Calculated properties

- Ag₄In₅, (100)-oriented film, thickness ≈ 10 Å, Sn substituted for the outermost In: TM electron work function 4.1 eV
- CdAt2 [R-3m], sheet, 4 layers: PBEsol+D3 ionisation energy 5.7 eV
- Nb₂Co₂Cu [P4/mbm]: SOGGA mean density of states in a window of roughly ±0.4 eV centred on EF 0.859 states/eV per atom
- TiRu₂NiAlSi [I4mm]: PET-OMat-S (machine-learned potential) S-wave velocity of the polycrystalline material 3.452 km s⁻¹, Debye temperature ΘD from the average sound velocity 486.4 K
- Ga₆P₄AsSb [P3m1], substitutional Te impurity at the P site (TeP) (site 4 of 4), 1/16 substitution: DFT-r2SCAN lattice parameter a 4.003 Å, cell length c 19.44 Å, average distance from the dopant site to its 4 nearest neighbors 2.681 Å, relative change in mean atomic volume 2.257 %
- ordered Mg₀.₂₅Cd₀.₂₅Zn₀.₅O [I4̄m2], (100) surface plane, film 6.6 angstroms in thickness: DFT-PBEsol ionisation energy 4.6 eV
- RhCu₂Al₃ [P3̄m1], neutral N interstitial defect (Nᵢ), supercell size: 36 atoms: DFT (LDA) mean density of states in a window of roughly ±0.4 eV centred on EF 0.270 states/eV per atom
- ZrTi₅N [Cm]: BEEF-vdW mean density of states in a window of roughly ±0.4 eV centred on EF 1.062 states/eV per atom, E_mix (ref. Zr₆N and Ti₆N, both P3̄1m) 26.71 meV/atom
- anti-ThCr2Si2-type Gd₂BiO₂, (100) surface plane, film 3.9 angstroms in thickness: DFT-r2SCAN (remark: doubtful) mean density of states in a window of roughly ±0.2 eV centred on EF 0.274 states/eV per atom, electron spin polarization in an energy window around EF -73.93 %
- palmierite-type strontium orthovanadate, substitutional Sn impurity at the vanadium site (Sn_V), doped with 12.5% tin: DFT-PBEsol (remark: doubtful: the cell's symmetry or starting geometry may have kept it from a lower structure) computed ε(lowest unoccupied) − ε(highest occupied) 0.000 eV
- BaPtAuBiSb [P2₁/m], (100) surface plane, film 9.8 angstroms in thickness: HSE12s+SOC computed electronic band gap 0.0 eV
- ScZnIn2 [Cmcm], (001) surface, 9.9 Å film: mBEEF mean density of states in a window of roughly ±0.2 eV centred on EF 0.697 states/eV per atom
- Cu4P4As3N5 [P1]: DFT-HSE06 (remark: doubtful: it includes the strain energy of another functional's geometry) ΔHf 0.0 eV atom⁻¹
- Ag₄Al₃ [R3]: PET-MAD-S 1.6 (machine-learned potential) ΔHf 0.0 eV atom⁻¹
- Y4AsP2 [P21/m]: DFT-r2SCAN mean density of states in a window of roughly ±0.4 eV centred on EF 0.541 states/eV per atom
- Co5PdNi6 [Cmmm], (010) surface, 10.4 Å film: PET-OMat-S (machine-learned potential) γ_surf 2.6 J/m^2
- PdCu₅Zn₆ [Cmmm], neutral C interstitial defect (Cᵢ), supercell size: 36 atoms: DFT-r2SCAN largest host-atom relaxation distance 0.285 Å
- Cr₃Fe₂Al₆ [Immm]: MACE-MPA-0 (machine-learned potential) volume 14 Å³/atom
- Ge2SSe [P3m1], neutral S-on-Se antisite (site 1 of 3), 48-atom cell: DFT-PBEsol computed largest energy gap near the Fermi level 0.238 eV, computed ε(lowest unoccupied) − ε(highest occupied) 0.238 eV; vs experimental value: undoped Ge2SSe (alloy, Pnma): band gap = 1.38 eV (polarised absorption and photoreflectance)
- Zr₂Ni₂Ag [P4/mbm], (101) surface plane, film 8.9 angstroms in thickness: DFT-HSE06 (remark: doubtful: it includes the strain energy of another functional's geometry) γ_surf 1.9 J/m^2
- Ni₄Cu₃Al [Pmm2], neutral Ni-on-Al antisite (NiAl), supercell size: 32 atoms: DFT-HSE06 mean density of states in a window of roughly ±0.4 eV centred on EF 0.499 states/eV per atom
- La6In2CO [Fm-3m], N substituting for C, 1 in 4: DFT-r2SCAN lattice parameter a 10.31 Å, average distance from the dopant site to its 6 nearest neighbors 2.547 Å, relative change in mean atomic volume -0.824 %
- Ti₂CrCN₂ [Immm], (010) surface plane, film 8.3 angstroms in thickness: DFT-PBEsol mean density of states in a window of roughly ±0.2 eV centred on EF 0.507 states/eV per atom, electron spin polarization in an energy window around EF 44.62 %, largest atomic spin magnetic moment 1.919 μ_B
- Ag₂HfCl₆, substitutional Zn impurity at the Ag site (ZnAg) in a sheet, 1/8 substitution: r2SCAN+rVV10 ionisation energy 4.3 eV
- LaRh4In6 [I-42m]: DFT-PBEsol mean density of states in a window of roughly ±0.4 eV centred on EF 0.573 states/eV per atom, Hill-averaged shear modulus GH 33.14 GPa, Young's modulus (Voigt–Reuss–Hill average) 90.19 GPa, second-order elastic constant C11 157.5 GPa, second-order elastic constant C12 81.39 GPa, second-order elastic constant C13 78.41 GPa
- pentamagnesium digallide [C2/c], substitutional Cd impurity at the Ga site (CdGa), 1/8 substitution: PBEsol+D3(BJ) mean density of states in a window of roughly ±0.4 eV centred on EF 0.346 states/eV per atom
- Sc4NiCu3 [P4/mmm], (110) surface, 6.7 Å film: PET-OMat-S (machine-learned potential) γ_surf 1.2 J/m^2
- In2Al5GaTeSe3S4 [Cm]: TM (remark: doubtful: it includes the strain energy of another functional's geometry) E_mix (ref. In₂Al₅GaTe₄S₄ and In₂Al₅GaSe₄S₄, both Cm) -0.549 meV/atom
- BiAs₇Se₁₂ [Pm]: DFT-HSE06 ΔHf -0.1 eV atom⁻¹
- CaLaCuSSe₂ [Cmcm], neutral Cu-site vacancy (VCu), 36-atom simulation cell, with respect to the elemental phases: BEEF-vdW (remark: doubtful: it includes the strain energy of another functional's geometry) formation energy E_f 0.9 eV
- TaW₂Mo₈ [C2/m], (001) surface plane, film 5.9 angstroms in thickness: DFT-HSE06 computed electronic band gap 0.0 eV
- MgAu₁₄Cu [P4/mmm], substitutional Zn impurity at the Au site (ZnAu) (site 4 of 5), 1/28 substitution: DFT-PBEsol mean density of states in a window of roughly ±0.4 eV centred on EF 0.297 states/eV per atom